DFT results

DFT-r2SCAN predicts that In2AuNi2Pd (Cmmm) has a cell volume per atom of 18 Å³/atom. As measured, C2H8N4O3 (P21/c) has a volume of 8.65 Å³/atom (293 K, diffraction). rVV10 predicts that C2H8N4O3 (P2_1/c) has a cell volume per atom of 8 Å³/atom. DFT-r2SCAN gives MnPdRhFe (I-4m2) (remark: doubtful: it relaxed to a cell whose proportions differ from the given one's by over 8%) a cell volume per atom of 14 Å³/atom. DFT-r2SCAN predicts that Ti2SiGe (C2/m) (-1% biaxial strain in the (100) plane) has a cell volume per atom of 15 Å³/atom. SCAN predicts that YAuO2 (P63/mmc) (+3% uniaxial strain along [11-20]) has a cell volume per atom of 17 Å³/atom. DFT-r2SCAN gives NiPd2Ti5Si8 (Pm) (+1% biaxial strain parallel to (001)) a cell volume per atom of 15 Å³/atom. DFT-r2SCAN gives AgLiAl2O4 (P-6m2) a cell volume per atom of 10 Å³/atom. r2SCAN+D3(BJ) gives Al4Ga4Te3SeS4 (P3m1) (-1.5% uniaxial strain parallel to [11-20]) a cell volume per atom of 25 Å³/atom. DFT-PBEsol predicts that Cd2SnPbP3Bi (P1) has a cell volume per atom of 28 Å³/atom. MACE-MPA-0 (machine-learned potential) gives magnesium metaphosphate (P-31m) a cell volume per atom of 9 Å³/atom. DFT-PBEsol predicts that PbGe3Te4 (Pm) has a cell volume per atom of 29 Å³/atom. DFT-r2SCAN gives Al2Co4Si3Ge (Cm) (P = 15 GPa) a cell volume per atom of 11 Å³/atom. rVV10 gives C6H4ClNO (P2_1) a cell volume per atom of 11 Å³/atom. SevenNet-l3i5+D3(BJ) (machine-learned potential) gives Sr4PSbICl (P-1) (P-1 ordering) a cell volume per atom of 34 Å³/atom. DFT-r2SCAN predicts that Ru2MnY2 (Immm) has a cell volume per atom of 20 Å³/atom. Experiment gives C24H12Cl4N4O2S8 (P-1) at ambient pressure a volume of 13.26 Å³/atom (293 K, diffraction). r2SCAN+D3(BJ) predicts that C24H12Cl4N4O2S8 (P-1) (at 1.5 GPa) has a cell volume per atom of 12 Å³/atom. DFT-PBEsol gives PdNbSi (Pnma) (-1% biaxial strain parallel to (001)) a cell volume per atom of 15 Å³/atom. HSEsol predicts that ZrFePd2 (I4/mmm) has a cell volume per atom of 16 Å³/atom. rev-vdW-DF2 predicts that Ti2S3Se (C2/m) has a cell volume per atom of 19 Å³/atom. DFT-PBEsol gives Hf5C4O (R-3m) (-2% uniaxial strain parallel to [11-20]) a cell volume per atom of 12 Å³/atom. DFT-r2SCAN gives Co5TiAs (P4/mmm) (remark: doubtful) a cell volume per atom of 12 Å³/atom. DFT-PBEsol gives WSrBa2O6 (C2/m) a cell volume per atom of 16 Å³/atom. DFT-PBEsol gives TaYN2O (Pmc2_1) (P = 20 GPa) a cell volume per atom of 11 Å³/atom. DFT-HSE06 predicts that InSbF6 (C2/m) (-3% uniaxial strain parallel to [100]) has a cell volume per atom of 18 Å³/atom.